DFT results

We ran r2SCAN+U on InNi$_2$BiO$_6$ (space group R3, #146) and found that its bulk modulus B$_0$ is 165 GPa.
When InNiPt$_2$ (space group I4/mmm, #139) is calculated with DFT (r2SCAN), the bulk modulus B$_0$ is 194 GPa.
We ran r2SCAN+rVV10 on SbAs$_2$Se$_6$ (space group C2/c, #15) and found that its bulk modulus B$_0$ is 29 GPa.
When YMg4Ag (space group P-62m) is calculated with DFT (r2SCAN), the bulk modulus B$_0$ is 50 GPa.
When FeCo2Zn (space group P4/mmm) is calculated with DFT (r2SCAN), the bulk modulus B$_0$ is 176 GPa.
When Ti2MoP2 (space group P4/mbm) is calculated with DFT (r2SCAN), the bulk modulus B$_0$ is 180 GPa.
When Zn$_4$MgBa$_2$Ge$_3$ (space group P-4m2, #115) is calculated with DFT (r2SCAN), the bulk modulus B$_0$ is 54 GPa.
When NiSi (space group C2/m) is calculated with DFT (r2SCAN), the bulk modulus B$_0$ is 168 GPa. When NiSi (Pnma) is measured, the bulk modulus is 165 GPa (powder, 300 K, synchrotron X-ray diffraction in a diamond anvil cell).
When MnAsSe$_4$ (space group C2/m, #12) is calculated with r2SCAN+rVV10, the bulk modulus B$_0$ is 38 GPa.
When AlYCO (space group P6$_3$mc, #186) is calculated with DFT (r2SCAN), the bulk modulus B$_0$ is 163 GPa.
When Er2NiSn6 (space group Cmmm) is calculated with DFT (r2SCAN), the bulk modulus B$_0$ is 71 GPa.
We ran DFT (r2SCAN) on AgCoCa$_2$N (space group P4/mmm, #123) and found that its bulk modulus B$_0$ is 75 GPa.
We ran DFT (r2SCAN) on GaCo$_4$ (space group P-1, #2) and found that its bulk modulus B$_0$ is 183 GPa.
When ZnCu$_2$SiSeS$_3$ (space group Cm, #8) is calculated with DFT (r2SCAN), the bulk modulus B$_0$ is 84 GPa.
When C$_{20}$H$_{22}$O$_4$ (space group C2, #5) is calculated with r2SCAN+rVV10, the bulk modulus B$_0$ is 12 GPa.
We ran DFT (r2SCAN) on AuAsO$_3$ (space group C2/m, #12) and found that its bulk modulus B$_0$ is 121 GPa.